DFT results

Hf5In (space group P4/mmm); r2SCAN; density of states within about 0.2 eV of the Fermi level: 1.025 states/eV per atom; Drude plasma energy (mean over directions): 3.554 eV; Drude plasma energy (in the basal plane): 4.126 eV; Drude plasma energy (along c): 1.961 eV; resistivity times mean free path, ρλ (mean over directions): 13.41 10⁻¹⁶ Ω m²; resistivity times mean free path, ρλ (in the basal plane): 9.936 10⁻¹⁶ Ω m²
CaCo2Si2 (space group I4/mmm), (001) in-plane biaxial strain of +2.4%, no out-of-plane cell relaxation; PET-MAD-S 1.6 (machine-learned potential); energy relative to the unstrained cell: 15.19 meV/atom; mean in-plane stress, positive in tension: 6.532 GPa
SrH2PbO2Cl2 (space group Cm); PBEsol; mean electronic relative permittivity: 3.782; long-wavelength refractive index (mean over directions): 1.945
MgHg2Be2ZnS6 (space group Cm); PBEsol; mean electron mass: 0.21 electron masses
Zr3Mg (space group Pmmm); HSE06; volume: 23.0 Å³ per atom
Nb3WS8 (space group R-3m); r2SCAN+D3(BJ); calculated band gap: 0.00 eV
WRu2Ge (space group P4/mmm); PET-OMat-S (machine-learned potential) (remark: without LO-TO splitting); top optical phonon: 222 cm⁻¹
spinel Ni2GeO4, +1% isotropic strain within the (001) plane; PBEsol+DMFT; largest lasting moment of a d shell in the paramagnet: 1.876 μB; largest instantaneous moment of a d shell: 1.909 μB
ZrAl2 (space group P6/mmm); PET-OMAD-S (machine-learned potential); volume: 17.7 Å³ per atom
MgLaPtGe2 (space group I-4m2); r2SCAN (remark: without LO-TO splitting); top optical phonon: 302 cm⁻¹
Bi4S4Br2ICl (space group Fmm2); SevenNet-l3i5+D3(BJ) (machine-learned potential) (remark: doubtful: it relaxed to a cell whose proportions differ from the given one's by over 8%); highest zone-centre vibration of the computed cell: 268.1 cm⁻¹; energy of mixing from Bi2S2BrI and Bi2S2BrCl in the Pmm2 structure: 6.315 meV/atom
Cs2TeO4 (space group I4/mmm), in the Rb2TeO4 lattice; LDA; calculated smallest direct gap: 1.997 eV
BaCu2Si (space group Pmmn); r2SCAN; electron-phonon coupling constant λ: 0.265; electrons' mean free path at 300 K: 10.95 nm
Ga2PSb (space group C2/m); BEEF-vdW; energy of formation: 0.02 eV per atom
Ni2CuGa (space group P4/mmm); PBEsol; elastic constant C33: 244.6 GPa; elastic constant C44: 127.0 GPa; Poisson's ratio (Hill average): 0.308; longitudinal speed of sound in a polycrystal: 5.736 km/s; transverse speed of sound in a polycrystal: 3.019 km/s; elastic Debye temperature: 448.8 K
MgSn4Se5 (space group R-3m); PBEsol; density of states within about 0.2 eV of the Fermi level: 0.038 states/eV per atom; shear modulus (Hill average): 29.06 GPa; Young's modulus (Hill average): 74.52 GPa; elastic constant C11: 91.49 GPa; elastic constant C12: 32.96 GPa; elastic constant C13: 45.49 GPa
InZn4Al2 (space group C2/m); HSE06 (remark: doubtful: it includes the strain energy of another functional's geometry); energy of formation: 0.10 eV per atom
Pt3Se4Te2 (space group P3m1); r2SCAN+D3(BJ); density of states within about 0.2 eV of the Fermi level: 0.282 states/eV per atom
CaMg2Pt2 (space group I4/mmm); HSE06; calculated band gap: 0.00 eV
TaVMoRu (space group P4mm), +0.5% biaxial strain in the (100) plane; PET-MAD-S 1.6 (machine-learned potential); energy relative to the unstrained cell: 1.055 meV/atom; mean in-plane stress, positive in tension: 2.125 GPa
GaAlN2 (space group P3m1), at 6 GPa; PBEsol; change in volume: -2.845 %
AgCd2GaTe4 (space group Pmn21); r2SCAN+D4; energy of formation: -0.42 eV per atom
LiMn3S4F2 (space group P-3m1), uniaxial strain ∥ [11-20]: -1%; HSE06; net moment: 1.20 μB per atom
Be2Zn3S4Se (space group I-4m2); MACE-MPA-0+D3(BJ) (machine-learned potential); volume: 17.9 Å³ per atom
Cr3Pd2 (space group Fmmm); HSE06; volume: 12.7 Å³ per atom
Ni3Ag2Bi (space group P-6m2), on the lattice of Ni3In2Bi; HISS; lowest optical phonon at the zone centre (negative if imaginary): 18.87 cm⁻¹
Pd (space group Fm-3m), -1.6% uniaxial strain along [111]; optB88-vdW; density of states within about 0.2 eV of the Fermi level: 2.269 states/eV per atom; mean Fermi velocity: 2.824 10⁵ m/s; Drude plasma energy (mean over directions): 7.148 eV; Drude plasma energy (in the basal plane): 6.995 eV; Drude plasma energy (along c): 7.445 eV; resistivity times mean free path, ρλ (mean over directions): 4.272 10⁻¹⁶ Ω m² [observed: unstrained Pd (Fm-3m): plasma energy = 5.46 eV (Drude fit by eye to infrared optical constants), plasma energy = 6.5 eV (crystalline, Drude range up to 0.16 eV, damping 0.16 eV, optical)]
KAgZn3O4 (space group Cm), +0.8% isotropic strain within the (010) plane; PBEsol (remark: without LO-TO splitting); top optical phonon: 571 cm⁻¹
Zn4O3S (space group I-42m); HSE06; calculated band gap: 2.35 eV
TaCuZn2 (space group P4/mmm); r2SCAN-L; density of states within about 0.2 eV of the Fermi level: 0.379 states/eV per atom; mean Fermi velocity: 6.551 10⁵ m/s
B2 NiAl (space group Pm-3m), [110]–[001] shear strain: +4.5%; LAK; density of states within about 0.2 eV of the Fermi level: 0.433 states/eV per atom; mean Fermi velocity: 6.749 10⁵ m/s; energy relative to the unstrained cell: 10.48 meV/atom; shear stress: 6.095 GPa
In4B2As3Sb3 (space group P3m1), in the Ga4B2As3Sb3 lattice; r2SCAN+SOC; density of states within about 0.4 eV of the Fermi level: 0.191 states/eV per atom